DFT results

1. CaLa2CrO6 in R-3: GGA-PBEsol density of states within about 0.2 eV of the Fermi energy 0.571 states/eV per atom, spin polarisation of the electronic states near the Fermi level 100 %, maximum local spin moment 1.830 Bohr magnetons
2. bcc Fe: GGA-PBE density of states within about 0.2 eV of the Fermi energy 0.962 states/eV per atom, mean Fermi speed 3.965 10⁵ m/s, spin polarisation of the electronic states near the Fermi level 47.85 %, Hill shear modulus 85.96 GPa, E_Hill 224.6 GPa, elastic constant C11 278.8 GPa [experiment: shear modulus 81 GPa (298 K), Young's modulus 211.4 GPa (293 K, soft), C11 237 GPa (α, single crystal)]
3. AgIn in P-6m2: AM05 density of states within about 0.2 eV of the Fermi energy 0.273 states/eV per atom, mean Fermi speed 11.73 10⁵ m/s
4. CoS in P6_3/mmc, at p = 2 GPa: GGA-PBE density of states within about 0.2 eV of the Fermi energy 0.840 states/eV per atom, mean Fermi speed 2.865 10⁵ m/s
5. SrSbP in P4/nmm: SCAN (remark: doubtful: the k-mesh, or the interpolation on it, may be too coarse) density of states within about 0.2 eV of the Fermi energy 0.089 states/eV per atom
6. TiNi2AuZn2 in P4mm, (100) biaxial strain, ε_∥ = -2.4%, ε_⊥ = 0: GGA-PBE density of states within about 0.2 eV of the Fermi energy 0.706 states/eV per atom, average of the two in-plane principal stresses (tension taken as positive) -7.844 GPa
7. MoReS4 in R3m: revTPSS density of states within about 0.2 eV of the Fermi energy 0.626 states/eV per atom
8. Co3NiSn4 in R3: GGA-PBE density of states within about 0.2 eV of the Fermi energy 0.486 states/eV per atom
9. L12 Pd3Fe: SCAN density of states within about 0.2 eV of the Fermi energy 0.610 states/eV per atom, mean Fermi speed 3.948 10⁵ m/s, spin polarisation of the electronic states near the Fermi level -50.64 %, maximum local spin moment 3.523 Bohr magnetons [experiment: ordered moment 3 μB (for Fe, neutron diffraction)]
10. AlLi in P-6m2, with the lattice vectors of AlZn: PBE+D3 density of states within about 0.2 eV of the Fermi energy 0.265 states/eV per atom, mean Fermi speed 9.303 10⁵ m/s
11. AlBNP in Cm, under uniaxial strain of +1% in the [001] direction: GGA-PBEsol density of states within about 0.2 eV of the Fermi energy 0.129 states/eV per atom, energy difference ΔE with respect to the unstrained lattice 0.767 meV/atom, σ (uniaxial, tension positive) 2.178 GPa
12. Ni3Pd3InSn in Pmm2: LAK density of states within about 0.2 eV of the Fermi energy 0.538 states/eV per atom, spin polarisation of the electronic states near the Fermi level -36.15 %, maximum local spin moment 1.100 Bohr magnetons
13. delta-WN in P-6m2: LDA+SOC density of states within about 0.2 eV of the Fermi energy 0.548 states/eV per atom, mean Fermi speed 6.386 10⁵ m/s
14. La2NiTiS6 in Fm-3m: GGA-PBE density of states within about 0.2 eV of the Fermi energy 0.328 states/eV per atom
15. LiNiP in P4/nmm: BLYP density of states within about 0.2 eV of the Fermi energy 0.690 states/eV per atom
16. WCoNiSi6 in P3m1, at p = 2.5 GPa: DFT-LDA density of states within about 0.2 eV of the Fermi energy 0.275 states/eV per atom
17. Sb4P3As in Amm2, with the lattice vectors of In4P3As: AM05 density of states within about 0.2 eV of the Fermi energy 0.438 states/eV per atom
18. HfWN2 in P-6m2, with the lattice vectors of VWN2: GGA-PBEsol density of states within about 0.2 eV of the Fermi energy 0.211 states/eV per atom, mean Fermi speed 3.293 10⁵ m/s
19. TiWO5 in Amm2, +2.4% biaxial strain in the (001) plane: vdW-DF-C09 (remark: doubtful) density of states within about 0.2 eV of the Fermi energy 0.096 states/eV per atom
20. HfTi2NbN4 in P2/m: GGA-PBE density of states within about 0.2 eV of the Fermi energy 0.416 states/eV per atom
21. ReSTe in P63mc: r²SCAN density of states within about 0.2 eV of the Fermi energy 0.747 states/eV per atom
22. Ta2TiVC4 in C2/m, under uniaxial strain of -2% in the [010] direction: GGA-PBE density of states within about 0.2 eV of the Fermi energy 0.395 states/eV per atom
23. WTiO4 in Cmmm, under uniaxial strain of -2% in the [100] direction: GGA-PBEsol density of states within about 0.2 eV of the Fermi energy 0.611 states/eV per atom
24. SrMgTa2N4 in I-4m2: optB88-vdW density of states within about 0.2 eV of the Fermi energy 0.356 states/eV per atom